Crystal	Space group	System	Theory	Result	experiment
chalcopyrite InAgS2	I-42d	-	BEEF-vdW	average volume per atom 25.9 Å³ per atom	volume 24.16 Å³/atom (diffraction)
YNaTe4O10	P42/nbc	-	DFT-PBEsol	a-axis lattice constant 8.950 angstrom; unit-cell edge length c 13.377 angstrom	a = 8.934, c = 13.485 Å (298 K, diffraction)
face-centered cubic Pt	-	-	BLYP	isotropic modulus of rigidity 30.2 GPa; Young's modulus (isotropic average) 86.3 GPa; aggregate Poisson's ratio 0.428; elastic constant C11 237 GPa; elastic constant C12 180 GPa; elastic constant C13 180 GPa	shear modulus 62.2 GPa, Young's modulus 168 GPa (isotropic), Poisson's ratio 0.39 (298 K), C11 347 GPa (cubic, single crystal, 298 K), C12 251 GPa (cubic, single crystal, 298 K)
defect chalcopyrite In2ZnTe4	-	lattice parameters and atomic positions from r2SCAN+rVV10	G0W0@HSE06	computed band gap 2.06 eV	band gap 1.4 eV (roughly, a direct gap, at an unstated temperature, by optical absorption)
stephanite (Ag5SbS4)	-	geometry: r2SCAN	LC-ωPBE	computed minimum direct band gap 6.20 eV	band gap 1.62 eV (stephanite, powder, diffuse reflectance spectroscopy)
CrVO4-type VInO4	-	-	vdW-DF2	isotropic modulus of rigidity 39.0 GPa; Young's modulus (isotropic average) 99.4 GPa; aggregate Poisson's ratio 0.275; elastic constant C11 181 GPa; elastic constant C12 58.2 GPa; elastic constant C13 60.8 GPa	-
Hg3AsS4Cl	P63mc	geometry: r2SCAN	G0W0@PBE	computed minimum direct band gap 2.83 eV	-
chalcopyrite MgSiP2	I-42d	-	DFT-r2SCAN	atomisation energy per atom 3.82 eV atom⁻¹	-